Y₃Fe₃Sn (No. 63); GGA-PBEsol; polycrystalline longitudinal sound velocity 4.633 km/s; shear sound speed (polycrystalline) 2.434 km/s; Debye temperature ΘD from the average sound velocity 301.7 K
TaNbNi (No. 129); r²SCAN; calculated bandgap 0.00 eV
NbS₂ (No. 205); r²SCAN (remark: doubtful: it includes the strain energy of another functional's geometry); E_form -0.80 eV atom⁻¹; vs measured: NbS2 (phase not stated): formation enthalpy = -356 kJ/mol (298.15 K)
SrZnGa₂ (No. 63); MACE-MPA-0 (machine-learned potential); mean atomic volume 21.7 Å³/atom
GeBiSbTe₄, atomically thin sheet; sX-LDA; calculated bandgap 0.38 eV
alpha-CdP₂; GLLB-SC; hole conductivity effective mass (directional harmonic mean) 0.591 m0
TaAu₃ (No. 59); r²SCAN; mean atomic volume 17.3 Å³/atom
La₂Pt₃Ag₃ (No. 38), +3.6% isotropic strain within the (001) plane; r2SCAN+rVV10; DOS near EF (about ±0.2 eV) 0.473 states/eV per atom
Rh₄CoPtAl₆ (No. 123); AM05; DOS near EF (about ±0.4 eV) 0.339 states/eV per atom; largest local magnetic moment (spin contribution) 0.115 μB
CaAgSn2 (P4/nmm); HSE; E_form -0.29 eV atom⁻¹
NiAs-type PtSn (No. 194); r²SCAN; mean atomic volume 20.3 Å³/atom; vs measured: volume = 19.78 Å³/atom (diffraction)
FePd4Si2 (R-3m); PET-OMat-S (machine-learned potential); mean atomic volume 14.6 Å³/atom
Ta₈V (No. 139); GGA-PBEsol; DOS near EF (about ±0.2 eV) 1.402 states/eV per atom
O (No. 92), at 2 GPa; rVV10; unit cell dimension c 8.455 Å; ρ_calc 1.854 g cm⁻³; vs measured: O2 (solid, Pm-3n) at ambient pressure: density = 1.359 g/cm³ (54.36 K, solid at melting point)
AlGaN₂ (No. 166); PET-OMAD-S+D3(BJ) (machine-learned potential); mean atomic volume 8.7 Å³/atom
Pt₃CuAl₃ (No. 160); r²SCAN; ρ_calc 11.81 g cm⁻³; mean nearest-neighbor separation 2.580 Å; unit-cell parameter a 2.824 Å; unit cell dimension c 44.59 Å; mean distance between the platinum site and the 12 closest atoms 2.796 Å
VPd6Au2 (C2/m); HSE; calculated bandgap 0.00 eV
CoNi₇Si₂Ge₂ (No. 6); PET-OMat-S (machine-learned potential); lowest zone-center optical phonon frequency (negative if imaginary) 95.76 cm-1
Zr₃MoCN₃ (No. 123); LDA; DOS near EF (about ±0.2 eV) 0.497 states/eV per atom
Ni₂AgCu₅ (No. 12), +3% axial strain in the [001] direction; r²SCAN; DOS near EF (about ±0.2 eV) 0.472 states/eV per atom; spin polarization near the Fermi level -26.60 %; largest local magnetic moment (spin contribution) 0.440 μB; strain energy 5.331 meV/atom; σ (uniaxial, tension positive) 4.713 GPa
C₄H₁₂F₄O₂S₂Pb₂ (No. 2), at 4.5 GPa; r2SCAN+rVV10; unit-cell parameter a 5.303 Å; length of lattice vector b 7.322 Å; unit cell dimension c 7.180 Å; ρ_calc 4.353 g cm⁻³; mean nearest-neighbor separation 1.398 Å; mean distance between the lead site and the 5 closest atoms 2.340 Å
Mg2SeS (P-4m2), -3% uniaxial strain along [100], other dimensions held; HSE (remark: doubtful); hole conductivity effective mass (directional harmonic mean) 0.604 m0
Xe (No. 194), at 4 GPa; DD-RSH-CAM; calculated bandgap 9.46 eV; vs measured: Xe (Fm-3m) at ambient pressure: optical gap = 8.37 eV (n=1 exciton in vacuum-ultraviolet absorption)
CoPd₂Zn (No. 99); MACE-MPA-0 (machine-learned potential); E_form -0.14 eV atom⁻¹